Computed values

## ordered AlP0.5As0.5 (space group Cm, monoclinic), (001)-plane biaxial strain: -0.8%
DFT-PBE results
calculated energy gap: 1.45 eV

## ordered Sn0.6Ge0.1Si0.3 (space group Cm, monoclinic)
PBE+D3 results
calculated energy gap: 0.00 eV

## orthorhombic NiSiTi (space group Pnma, orthorhombic), at p = 9 GPa
DFT-PBE results
calculated energy gap: 0.00 eV

## SnSiO4 (space group R-3m)
GLLB-SC results
calculated energy gap: 4.46 eV

## CInTiZr (space group P-6m2, hexagonal)
rev-vdW-DF2 results
calculated energy gap: 0.00 eV

## CHfN2W2 (space group P3m1, trigonal)
r²SCAN+rVV10 results
calculated energy gap: 0.00 eV

## CGe7Si8 (space group C2, monoclinic)
GLLB-SC results
calculated energy gap: 0.73 eV

## BaBiCaO6Y (space group F-43m, cubic)
DFT (LDA) results
calculated energy gap: 2.08 eV

## In3P2As (space group P3m1), -2% biaxial strain in the (0001) plane
PBE0 results
calculated energy gap: 1.80 eV

## SrPbCl4 (space group R-3m), +4.5% uniaxial strain along [11-20], other dimensions held
HSE06@PBE results
calculated energy gap: 5.24 eV

## Ta4MoC5 (space group R-3m)
r²SCAN+rVV10 results
calculated energy gap: 0.00 eV

## ordered CsPbCl0.5Br2.5 (space group Fmm2, orthorhombic)
PBE0@PBE results
calculated energy gap: 3.03 eV

## AlBi2O6Sc (space group C2/m, monoclinic), at the lattice parameters of Bi2FeAlO6
DFT-PBEsol results
calculated energy gap: 1.47 eV

## AgCaGe (space group P-62m, hexagonal)
vdW-DF-C09 results
calculated energy gap: 0.00 eV

## OSZr (space group P-4m2, tetragonal)
HSE06@PBE results
calculated energy gap: 2.95 eV

## BGaP2 (space group P3m1, trigonal)
GW (G₀W₀@PBE) results
calculated energy gap: 1.00 eV

## β-GaSe
PBE+D3(BJ) results
calculated energy gap: 0.84 eV
measured: band gap 1.92 eV (powder, diffuse reflectance)

## CN7Nb8 (space group C2/m, monoclinic)
DFT (LDA) results
calculated energy gap: 0.00 eV

## double perovskite AgAsCl6Cs2 (space group Fm-3m, cubic), uniaxial strain ∥ [001]: -1.2%
DFT-PBE results
calculated energy gap: 1.21 eV

## Cr3Si-type PtTi3, uniaxial strain ∥ [111]: -1.5%
rev-vdW-DF2 results
calculated energy gap: 0.00 eV
measured: unstrained PtTi3 (A15, Pm-3n): band gap 0 eV (a metal, no gap)

## N5NbTi2Zr2 (space group Immm, orthorhombic), +3% (100) biaxial strain, out-of-plane dimension fixed
DFT-PBEsol results
calculated energy gap: 0.00 eV

## Au3RbSe2 (space group P-3m1, trigonal), (0001)-plane biaxial strain: +1.2%
revPBE results
calculated energy gap: 2.05 eV

## Bi2FeO6Ru (space group R3, rhombohedral), uniaxial strain ∥ [0001]: -0.8%
DFT-PBE results
calculated energy gap: 0.00 eV

## LaBiAl2O6 (space group R32)
HSE06@PBE results
calculated energy gap: 3.91 eV